When rhombohedral Fe(OH)3 (ferric hydroxide) in R3c, no. 161 is calculated with r2SCAN+U, the cell volume per atom is 7.9 Å^3/atom.
We ran DD-r2SCANH with spin-orbit coupling on trigonal Cl6 Hf1 Pb1 in P-31c, no. 163 and found that its lowest direct band-to-band transition energy minus band gap in DD-r2SCANH is 0.21 eV.
We ran hybrid DFT (HSE06) on A-type Pr2O3 in P-3m1 (remark: 4f levels left out) and found that its calculated smallest valence-to-conduction band separation at the same k-point is 5.54 eV.
When cubic K2Sn2O3 is calculated with hybrid DFT (HSE06), the calculated smallest valence-to-conduction band separation at the same k-point is 1.95 eV, the D_calc is 4.05 g/cm³ and the decomposition energy (negative if stable) is -50 meV atom⁻¹. In experiments on K2Sn2O3 (rhombohedral, R-3m), the density is 3.98 g/cm³.
We ran DFT (r2SCAN) on monoclinic F2 Mn2 O1 in Cc, no. 9 and found that its cell volume per atom is 12.4 Å^3/atom.
When tetragonal Ge1 Li5 Mg2 in P4/mmm, no. 123 is calculated with hybrid DFT (HSE06), the calculated bandgap is 0.00 eV.
When Li2CO3 in C2 is calculated with DFT (r2SCAN), the magnetization M is 0.00 μ_B/atom.
We ran DFT-PBE on VBO3 in Pnma and found that its site magnetic moment (max.) is 1.55 Bohr magnetons, its μ_0M_s is 0.50 T, its magnitude of the spin polarisation P at the Fermi energy is 100 % and its E(lowest non-FM order) − E(FM) is 4 meV per magnetic atom. When VBO3 (R-3c) is measured, the net moment is 0.362 μB/atom (from static magnetisation).
We ran DFT (r2SCAN) on Fe3AlO6 in R-3 and found that its cell volume per atom is 9.7 Å^3/atom.
When hexagonal Hf1 Os2 in P6_3/mmc, no. 194 is calculated with DFT-PBE, the E_f is -0.38 eV atom⁻¹.
We ran DFT (r2SCAN) on trigonal Hf1 Ir2 Si2 in P-3m1, no. 164 and found that its D_calc is 12.10 g/cm³, its atomization energy per atom is 6.67 eV atom⁻¹ and its DOS at the Fermi level is 0.602 per eV per atom.
We ran r2SCAN+U on triclinic Cl6 Mn1 Mo1 in P1, no. 1 and found that its calculated bandgap is 0.76 eV.